DFT results

Mo3SSe3Te2 in #156 by rVV10 (remark: without LO-TO splitting) -> highest Γ-point phonon frequency 338 cm^-1
Nb2Cu3 in Immm, on the lattice of Nb2Pd3 by r²SCAN (remark: without LO-TO splitting) -> highest Γ-point phonon frequency 182 cm^-1
Cd2Pb2SSe3 in P3m1 by r²SCAN (remark: without LO-TO splitting) -> highest Γ-point phonon frequency 215 cm^-1
Ga4NP2Sb in #156 by HSE (remark: without LO-TO splitting) -> highest Γ-point phonon frequency 615 cm^-1
Tl2SnCd2Te4 in C2/m by r²SCAN (remark: without LO-TO splitting) -> highest Γ-point phonon frequency 150 cm^-1
TaPtCuZn in #216 by GGA-PBEsol (remark: without LO-TO splitting) -> highest Γ-point phonon frequency 175 cm^-1
Ca2LaTaO6 in #148 by MACE-MPA-0 (machine-learned potential) (remark: without LO-TO splitting) -> highest Γ-point phonon frequency 727 cm^-1
ZrRu2Si in #225, 6 GPa by GGA-PBEsol (remark: without LO-TO splitting) -> highest Γ-point phonon frequency 273 cm^-1
ScInZr2N4 in #65 by MACE-MPA-0 (machine-learned potential) (remark: without LO-TO splitting) -> highest Γ-point phonon frequency 435 cm^-1
TaIr2Cu in #139, (001) plane strained biaxially by -0.8% by GGA-PBEsol (remark: without LO-TO splitting) -> highest Γ-point phonon frequency 205 cm^-1
Sc2CF2 in #166, (0001) plane strained biaxially by +1.5% by r²SCAN+D3(BJ) (remark: without LO-TO splitting) -> highest Γ-point phonon frequency 666 cm^-1
CaPdAlSi2 in I-4m2 by HSE (remark: without LO-TO splitting) -> highest Γ-point phonon frequency 449 cm^-1
ZnTe in F-43m, -1.5% biaxial strain in the (001) plane by r²SCAN (remark: without LO-TO splitting) -> highest Γ-point phonon frequency 181 cm^-1; vs expt.: unstrained ZnTe (zinc blende, F-43m): highest zone-centre phonon 177 cm⁻¹ (single crystal, 300 K, off-resonance Raman)
Be2CdSe2Te in Cmc21 by r²SCAN+D4 (remark: without LO-TO splitting) -> highest Γ-point phonon frequency 509 cm^-1
Nb3Pb in #63 by r²SCAN (remark: without LO-TO splitting) -> highest Γ-point phonon frequency 225 cm^-1
Re4S3Se5 in #156 by rVV10 (remark: without LO-TO splitting) -> highest Γ-point phonon frequency 347 cm^-1